Calculated properties

Task: estimate the DFT (r2SCAN) result for ordered Ta0.75Nb0.25C in C2/m (+2% biaxial strain in the (001) plane).
Answer: calculated electronic band gap 0.0 eV

Q: What does DFT-PBE give for GaAl2As3 in Cm (Cm order with 39% unlike pairs)?
A: The m_e* is 0.08 m_0.

Task: estimate the revPBE result for GaBP2 in R3m.
Answer: hole eff. mass (directional harmonic avg.) 0.265 m_0

Task: estimate the DFT (r2SCAN) result for ordered Ge0.75Sn0.25 in P21/m.
Answer: lattice parameter a 6.878 Å, unit-cell edge length b 4.133 Å, cell length c 7.256 Å, ρ 5.420 g/cm³, nearest-neighbor distance averaged over all atoms 2.524 Å and lattice angle β of the conventional cell 90.12 °

Q: What does DFT (LDA) give for Cs2ZrBrI5 in I4mm?
A: The hole eff. mass (directional harmonic avg.) is 0.588 m_0.

Task: estimate the DFT-PBE result for PtNiAl2 in Pmn21.
Answer: lattice parameter a 4.142 Å, unit-cell edge length b 5.218 Å, cell length c 5.205 Å, ρ 9.084 g/cm³, nearest-neighbor distance averaged over all atoms 2.510 Å and shortest Pt–neighbor distance in the first coordination shell 2.545 Å

Q: What does revPBE give for calcium difluoride in Fm-3m (+6.75% shear strain between [001] and [110]) (remark: doubtful)?
A: The hole eff. mass (directional harmonic avg.) is 2.151 m_0.

Task: estimate the PBE+D3(BJ) result for VHfTaS6 in P3m1 (-2% uniaxial strain along [1-100]).
Answer: magnetic moment per atom 0.1 Bohr magnetons per atom

Q: What does DFT-PBEsol give for Sc4InAlN6 in Cm?
A: The lattice parameter a is 16.29 Å, the unit-cell edge length b is 3.152 Å, the cell length c is 5.428 Å, the ρ is 5.112 g/cm³, the nearest-neighbor distance averaged over all atoms is 2.177 Å and the lattice angle β of the conventional cell is 108.9 °.

Task: estimate the DFT-PBE result for spinel V2AlO4 in Fd-3m.
Answer: electronic DOS in a window of about ±0.4 eV centered on the Fermi energy 0.605 states/eV per atom

Q: What does HSEsol give for ordered SnSe0.25Te1.75 in P3m1 (on the lattice of W4SeTe7)?
A: The calculated electronic band gap is 0.0 eV.

Task: estimate the MACE-MPA-0 (machine-learned potential) result for ZrTiGe4O12 in C2.
Answer: minimum optical phonon frequency ω_min at the Γ point (imaginary modes negative) 63.36 cm-1

Q: What does PW91 give for SiO2 in C2/c (+1.6% uniaxial strain along [001], other dimensions held)?
A: The calculated electronic band gap is 5.7 eV.
Experimentally, unstrained SiO2 (phase not stated) has a band gap of 9.0 eV (300 K).

Task: estimate the RPBE result for Heusler MnRu2Si in Fm-3m (+1.5% biaxial strain in the (001) plane).
Answer: calculated electronic band gap 0.0 eV

Task: estimate the PET-OMat-S (machine-learned potential) result for Co2Sn in P63/mmc (at 10 GPa).
Answer: cell volume per atom 13 A^3/atom
When Co2Sn (P63/mmc) at ambient pressure is measured, the volume is 12.62 Å³/atom (diffraction).

Task: estimate the DFT-PBE result for ordered Ga0.5Al0.5P in P3m1.
Answer: hole eff. mass (directional harmonic avg.) 0.324 m_0

Task: estimate the DFT-PBE result for tin(IV) selenide in I-42d.
Answer: cell volume per atom 35 A^3/atom
Experimentally, SnSe2 (P-3m1) has a volume of 25.64 Å³/atom (diffraction).

Q: What does r2SCAN+D3(BJ)-ATM give for chalcopyrite copper gallium ditelluride?
A: The calculated electronic band gap is 0.8 eV.
In experiments on it, the band gap is 1.23 eV (chalcopyrite).

Task: estimate the DFT-PBE result for WTa2N3 in P-6m2 (on the lattice of WMo2N3).
Answer: calculated electronic band gap 0.0 eV

Task: estimate the DFT-PBEsol result for TiNbSi4 in Amm2.
Answer: electronic DOS in a window of about ±0.2 eV centered on the Fermi energy 0.412 states/eV per atom

Task: estimate the DFT (r2SCAN) result for AgIn in P4/mmm.
Answer: calculated electronic band gap 0.0 eV

Task: estimate the DFT (LDA) result for ordered Hf0.25Zr0.25Ti0.5S2 in P3m1.
Answer: calculated electronic band gap 0.0 eV

Task: estimate the LAK result for Ga2Al2N3Sb in P3m1 (remark: doubtful: it includes the strain energy of another functional's geometry).
Answer: ΔE_f -0.8 eV/atom

Q: What does DFT-PBEsol give for CaCdSn in P-62m?
A: The cell volume per atom is 25 A^3/atom.